Computed values

formula & symmetry & case & theory & result & observed \\
\hline
niobium phosphide (NbP) & I4$_1$md & - & PET-OMAD-S (machine-learned potential) & bulk modulus 176 GPa & bulk modulus = 207 GPa (synchrotron XRD in a diamond anvil cell) \\
cubic perovskite TiCdO$_3$ & Pm-3m & - & PET-OMat-S (machine-learned potential) & volume 12 Å³/atom & volume = 10.55 Å³/atom (diffraction) \\
ruthenium cobalt silicide (Ru$_2$Co$_3$Si$_{10}$) & I4/mmm & - & LDA & formation energy -0.5 eV/atom & - \\
calcium magnesium fluoride (Ca$_3$MgF$_8$) & Cmmm & -1% biaxial strain in the (010) plane & PET-MAD-S 1.6+D3(BJ) (machine-learned potential) & volume 12 Å³/atom & - \\